First-principles data

| Crystal | Symmetry | Case | Theory | Remark | Volume [Å³/atom] | lab value |
|---|---|---|---|---|---|---|
| Hf2ZrRh | P4/mmm | - | LDA | - | 18.4 | - |
| Na2BaSnCl6 | R3 | - | LDA | - | 26.6 | - |
| CuAl | Pm-3m | biaxially strained by +2.4% in the (001) plane | HISS | - | 13.2 | unstrained CuAl (C2/m): volume = 14.03 Å³/atom (diffraction) |
| NiAgAl2 | Fm-3m | - | HSE12s | - | 13.9 | - |
| BaLuO6I | P312 | - | BLYP | - | 18.0 | - |
| In4BiSb3 | I4mm | - | LDA | doubtful: it relaxed to a cell whose proportions differ from the given one's by over 8% | 27.8 | - |
| β-MgAgSb | - | - | r²SCAN | - | 22.2 | MgAgSb (I-4c2): volume = 22.27 Å³/atom (diffraction) |
| Pt2ZnAl | P4/mmm | - | optB88-vdW | - | 14.7 | - |
| MnFeAl2 | P4/mmm | +2% biaxial strain in the (100) plane | MACE-MPA-0 (machine-learned potential) | - | 12.7 | - |
| Be6S5O | P31m | - | vdW-DF3-opt2 | - | 12.8 | - |
| LaPtNiGa | R3m | - | PET-OMat-S (machine-learned potential) | - | 20.0 | - |
| Zr2N | I4_1/amd | - | PET-OMat-S (machine-learned potential) | - | 16.5 | - |